First-principles data

PET-OMat-S (machine-learned potential) gives YSc2AlN4 (R-3m) an energy of formation of -1.63 eV per atom. hybrid DFT (HSE06) gives Pb2GeTe2F2 (P-4m2) a lowest optical phonon at the zone centre (negative if imaginary) of -31.69 cm⁻¹. DFT (r2SCAN) predicts that zinc-blende CdS (F-43m) has a mean lattice thermal conductivity at 300 K of 16.27 W/(m K) and a mean lattice thermal conductivity at 300 K with a single isotope of each element of 17.21 W/(m K). Experimentally, CdS (P63mc) has a thermal conductivity of 20 W/(m K) (283 K, handbook value). hybrid DFT (HSE06) gives Rb2TeO2F4 (I4/m) (-2.4% uniaxial strain along [001]) a theoretical band gap of 5.32 eV.